formula  symmetry  functional  volume [Å³ per atom]  experiment
tetragonal ScRu2Ge  P4/mmm  DFT-r2SCAN  14.6  -
monoclinic La4AuTeSe2  P2/m  r²SCAN+rVV10  30.1  -
Y3Rh2PtIn3  P-62m  DFT-r2SCAN  21.4  -
NaAu4Ga2  P21/c  DFT-r2SCAN  18.3  volume = 18.04 Å³/atom (293 K, diffraction)
hexagonal LaNi2Al9  P6/mmm  DFT-r2SCAN  17.2  -
monoclinic Cr2P5O16  P2/c  r²SCAN+U  13.4  -
Ra2Cu2ThSe5  C2/m  r²SCAN+rVV10  27.4  -
orthorhombic YZr2  Cmcm  DFT-r2SCAN  26.1  -
monoclinic RbIn2CrBr6  P21/c  r²SCAN+U+rVV10  32.0  -
cubic KPu3Cl8  Pm-3m  r²SCAN+rVV10  27.0  -
tetragonal BaLuCuFeO5  P4mm  r²SCAN+U  12.7  volume = 12.58 Å³/atom (diffraction)
trigonal YZr3Zn8  P3m1  DFT-r2SCAN  17.2  -
trigonal NaTlSbBr6  P312  r²SCAN+rVV10  33.7  -
orthorhombic CsPuF4  Pnma  r²SCAN+U  17.6  -
triclinic C15H14N2O6  P-1  r²SCAN+rVV10  8.7  -
KHg2Br5  P21/m  r²SCAN+rVV10  32.8  -
orthorhombic Cu12Sb3AsS16  Amm2  DFT-r2SCAN  19.1  -
cubic Mo4Fe25  I-43m  DFT-r2SCAN  12.4  -
rhombohedral Cr6CN3  R3  DFT-r2SCAN  9.7  -
cubic MoMnFe4  F-43m  DFT-r2SCAN  12.8  -
tetragonal Na7O2BrCl2  I4/mmm  DFT-r2SCAN  19.3  -
rhombohedral ScTi6Ge4  R-3m  DFT-r2SCAN  16.9  -
SmPaSe4  C2/m  r²SCAN+rVV10  30.9  -
monoclinic RbFeVSe3  P21/m  DFT-r2SCAN  24.8  -
monoclinic TaRh2Pt4  C2/m  DFT-r2SCAN  15.1  -
C10H11NO3S  P-1  r²SCAN+rVV10  9.2  -
tetragonal YRh2Ge2  P4/nmm  DFT-r2SCAN  17.5  YRh2Ge2 (I4/mmm): volume = 17.18 Å³/atom (diffraction)
monoclinic NaTlTiO3  C2/c  DFT-r2SCAN  14.8  -
monoclinic Cs2Br3Cl6  C2/c  r²SCAN+rVV10  33.1  -
NiAgSn2  P-3m1  DFT-r2SCAN  19.8  -
Sc4RuAg  P4/mmm  DFT-r2SCAN  20.5  -
Rb2CoH5  P4/mmm  DFT-r2SCAN  16.1  -